| compound | space group | case | method | result | experimental value |
|---|---|---|---|---|---|
| Yb2AgPtSb2 | P-4m2 | - | DFT (r2SCAN) | theoretical density 10.05 g/cm³; average nearest-neighbor distance 2.862 Å; average distance between Pt and its 8 nearest neighbours 2.852 Å; average distance between Ag and its 8 nearest neighbours 2.913 Å | - |
| Pd5Pb | C2/m | - | DFT (r2SCAN) | theoretical density 12.68 g/cm³; average nearest-neighbor distance 2.815 Å; cell parameter a 4.904 Å; unit cell dimension b 8.581 Å; lattice constant c 4.861 Å; conventional unit cell angle β 108.8 degrees | - |
| tetragonal Al2 In1 Ir3 | P4/mmm | - | DFT (r2SCAN) | theoretical density 14.17 g/cm³; average nearest-neighbor distance 2.616 Å; cell parameter a 2.978 Å; lattice constant c 9.853 Å; mean first-shell distance at the Ir site 2.798 Å | - |
| KBiO2 | C2/c | - | DFT (PBEsol) | theoretical density 6.199 g/cm³; cell parameter a 7.779 Å; unit cell dimension b 7.874 Å; lattice constant c 5.978 Å; conventional unit cell angle β 125.0 degrees; ⟨d⟩ from the K site to its 6 NNs 2.780 Å | a = 7.831, b = 7.909, c = 5.969 Å (single crystal, single-crystal diffraction, on the paper's own axes) |
| Pt8Pd | I4/mmm | - | DFT (r2SCAN) | theoretical density 20.19 g/cm³; average nearest-neighbor distance 2.776 Å; cell parameter a 8.345 Å; lattice constant c 3.937 Å; ⟨d⟩ from the Pd site to its 12 NNs 2.779 Å | - |
| tetragonal Fe1 Nb1 O6 Pb2 | P4/mmm | - | DFT (r2SCAN) | theoretical density 8.520 g/cm³; average nearest-neighbor distance 2.121 Å; cell parameter a 3.987 Å; lattice constant c 8.080 Å; ⟨d⟩ from the Fe site to its 6 NNs 2.018 Å | PbNb0.5Fe0.5O3 (alloy, rhombohedral perovskite, R3m): density = 8.47 g/cm³ (ceramic, 298 K, X-ray density, X-ray diffraction) |
| tetragonal calcium diazenide | I4/mmm | - | DFT (r2SCAN) | theoretical density 2.959 g/cm³; average nearest-neighbor distance 1.621 Å; cell parameter a 3.578 Å; lattice constant c 5.968 Å; ⟨d⟩ from the Ca site to its 10 NNs 2.557 Å | a = 3.575, c = 5.984 Å (298 K, powder X-ray diffraction) |
| CoNi3 | R-3m | - | DFT (r2SCAN) | theoretical density 9.241 g/cm³; average nearest-neighbor distance 2.455 Å; cell parameter a 2.455 Å; lattice constant c 24.27 Å; ⟨d⟩ from the Ni site to its 12 NNs 2.463 Å | - |
| cubic Au2 Mo1 | Fd-3m | - | DFT (r2SCAN) | theoretical density 15.54 g/cm³; average nearest-neighbor distance 2.798 Å; cell parameter a 7.482 Å; ⟨d⟩ from the Au site to its 6 NNs 2.645 Å | - |
| alpha-tin | Fd-3m | uniaxially strained by -2% along [110] | DFT (r2SCAN) | theoretical density 5.622 g/cm³; average nearest-neighbor distance 2.829 Å; minimum first-shell distance around Sn 2.829 Å; largest Sn–ligand distance in the first coordination shell 2.842 Å; average strain perpendicular to the loading direction 0.504 % | unstrained Sn (grey, Fd-3m): density = 5.76 g/cm³ (298 K) |
| cubic Al1 Cu2 Pd1 | F-43m | - | DFT (r2SCAN) | theoretical density 8.352 g/cm³; average nearest-neighbor distance 2.562 Å; cell parameter a 5.917 Å; ⟨d⟩ from the Pd site to its 8 NNs 2.562 Å | - |
| trigonal Li1 Mg1 Na1 Se2 | P3m1 | - | DFT (r2SCAN) | theoretical density 3.179 g/cm³; average nearest-neighbor distance 2.628 Å; cell parameter a 4.250 Å; lattice constant c 7.086 Å; mean first-shell distance at the Se site 2.751 Å | - |
| tetragonal Al1 Au1 Nb1 | I4mm | - | DFT (r2SCAN) | theoretical density 10.59 g/cm³; average nearest-neighbor distance 2.724 Å; cell parameter a 2.994 Å; lattice constant c 11.08 Å; minimum pair distance r_min around Au sites 2.675 Å | - |
| Zn2Si2P2SbAs | C2 | - | hybrid DFT (HSE06) | theoretical density 4.272 g/cm³; average nearest-neighbor distance 2.357 Å; cell parameter a 12.26 Å; unit cell dimension b 5.585 Å; lattice constant c 5.664 Å; conventional unit cell angle β 116.8 degrees | - |
| rhombohedral Mo2 V5 | R-3m | - | DFT (r2SCAN) | theoretical density 7.637 g/cm³; average nearest-neighbor distance 2.537 Å; cell parameter a 4.313 Å; lattice constant c 18.09 Å; mean first-shell distance at the V site 2.747 Å | - |
| orthorhombic Co5 Ga1 | Cmmm | - | DFT (PBEsol) | theoretical density 9.340 g/cm³; average nearest-neighbor distance 2.425 Å; cell parameter a 3.522 Å; unit cell dimension b 10.51 Å; lattice constant c 3.502 Å; mean first-shell distance at the Co site 2.598 Å | - |